Simulation summary

Task: estimate the r2SCAN+D3(BJ) result for substitutional silicon on the gallium site (site 2 of 4) in monoclinic AlGa4In3P8 in Pm, no. 6 (1/8 substitution).
Answer: calculated widest band gap in the vicinity of the Fermi level 0.964 eV and calculated E_LUMO − E_HOMO 0.000 eV

Task: estimate the HSEsol result for a neutral O interstitial in Rh2O3 in R-3c (40-atom cell).
Answer: calculated widest band gap in the vicinity of the Fermi level 2.417 eV and calculated E_LUMO − E_HOMO 2.417 eV
Experiment gives undoped Rh2O3 (I, R-3c) a band gap of 1.4 eV.

Task: estimate the DFT-LDA result for substitutional hafnium on the zirconium site in cubic perovskite barium zirconate (1/8 substitution).
Answer: calculated widest band gap in the vicinity of the Fermi level 3.149 eV and calculated E_LUMO − E_HOMO 3.149 eV
As measured, undoped BaZrO3 (perovskite, Pm-3m) has a band gap of 5.0 eV (powder, optical spectroscopy).

Task: estimate the HSE06 hybrid DFT result for zinc-blende GaAs in F-43m.
Answer: calculated widest band gap in the vicinity of the Fermi level 1.083 eV and calculated E_LUMO − E_HOMO 1.083 eV
Experimentally, GaAs (F-43m) has a band gap of 1.42 eV (zincblende, 298 K).

Task: estimate the SCAN result for a neutral N interstitial in Ge3N4 in I-43d (28-atom cell).
Answer: calculated widest band gap in the vicinity of the Fermi level 0.742 eV and calculated E_LUMO − E_HOMO 0.742 eV

Task: estimate the HSE06@PBE result for a neutral sulfur vacancy defect in a sheet of AsSbSTe2 (supercell of 35 atoms at an in-plane biaxial strain of +1.5%).
Answer: calculated widest band gap in the vicinity of the Fermi level 0.632 eV and calculated E_LUMO − E_HOMO 0.318 eV

Task: estimate the DFT (PBEsol) result for rhombohedral silver sulfide bromide in R3, no. 146.
Answer: calculated widest band gap in the vicinity of the Fermi level 0.597 eV and calculated E_LUMO − E_HOMO 0.597 eV
Experimentally, Ag3SBr (cubic anti-perovskite, Pm-3m) has a band gap of 0.97 eV (film, photothermal deflection spectroscopy).

Q: What does DFT-LDA give for marcasite-type OsP2 in Pnnm?
A: The calculated widest band gap in the vicinity of the Fermi level is 0.723 eV and the calculated E_LUMO − E_HOMO is 0.723 eV.
As measured, it has a band gap of 1.2 eV (powder, 300 K, optical reflectance).

Q: What does HSE06 hybrid DFT give for a neutral arsenic vacancy defect in tetragonal Al2PAs in P-4m2, no. 115 (simulation box of 64 atoms) (remark: doubtful)?
A: The calculated widest band gap in the vicinity of the Fermi level is 0.631 eV.

Task: estimate the PBEsol+D3 result for tetragonal GaAlN2 in P-4m2, no. 115.
Answer: calculated widest band gap in the vicinity of the Fermi level 2.835 eV and calculated E_LUMO − E_HOMO 2.835 eV

Task: estimate the DFT (PBE) result for substitutional niobium on the silicon site in rutile-type silica (1/8 substitution).
Answer: calculated widest band gap in the vicinity of the Fermi level 2.196 eV and calculated E_LUMO − E_HOMO 0.747 eV
Experiment gives undoped SiO2 (P42/mnm) an optical gap of 8.75 eV (single crystal, 290 K, optical absorption threshold).

Task: estimate the r2SCAN meta-GGA result for substitutional antimony on the tin site in cubic barium stannate in Pm-3m, no. 221 (1/8 substitution).
Answer: calculated widest band gap in the vicinity of the Fermi level 0.577 eV and calculated E_LUMO − E_HOMO 0.000 eV
In experiments on undoped BaSnO3 (perovskite, Pm-3m), the band gap is 3.1 eV.